First-principles data

Task: estimate the r²SCAN result for V3Cr2 (R-3m).
Answer: volume 12.4 Å³ per atom

Q: What does PBEsol give for Fe2CoAlC (#123) (at p = 3 GPa)?
A: The volume is 10.0 Å³ per atom.

Q: What does HSE06 give for Ca2GeO4 (#139) (at p = 16 GPa)?
A: The volume is 10.7 Å³ per atom.
Measurements on Ca2GeO4 (Pnma) at ambient pressure find a volume of 14.46 Å³/atom (295 K, diffraction).

Q: What does PET-OMat-S (machine-learned potential) give for SrCo4P3 (P4/mmm)?
A: The volume is 14.5 Å³ per atom.

Task: estimate the MACE-MPA-0+D3(BJ) (machine-learned potential) result for S (#14).
Answer: volume 26.2 Å³ per atom
In experiments on S (Fddd), the volume is 26.15 Å³/atom (293 K, diffraction).

Q: What does PET-OMat-S (machine-learned potential) give for Ti2NiZn5 (#139) (under biaxial strain of +1% in the (110) plane)?
A: The volume is 14.4 Å³ per atom.

Q: What does HSE06 give for Mg2AlSbN4 (#31) (+1.5% uniaxial strain parallel to [001])?
A: The volume is 12.6 Å³ per atom.

Task: estimate the r2SCAN+D4 result for Kr (Fm-3m) (at 3 GPa).
Answer: volume 33.7 Å³ per atom

Q: What does PET-OMat-S (machine-learned potential) give for Li14P2N6O3 (#147) (under biaxial strain of -1.2% in the (0001) plane)?
A: The volume is 8.8 Å³ per atom.

Task: estimate the r²SCAN result for Ta7Co6 (#166).
Answer: volume 14.1 Å³ per atom

Q: What does HSE06+D3 give for ZrSe2O6 (#164) (under biaxial strain of -3% in the (0001) plane) (remark: doubtful: it relaxed to a cell whose proportions differ from the given one's by over 8%)?
A: The volume is 16.9 Å³ per atom.

Q: What does PBEsol give for ScCoCuSn (#216)?
A: The volume is 15.0 Å³ per atom.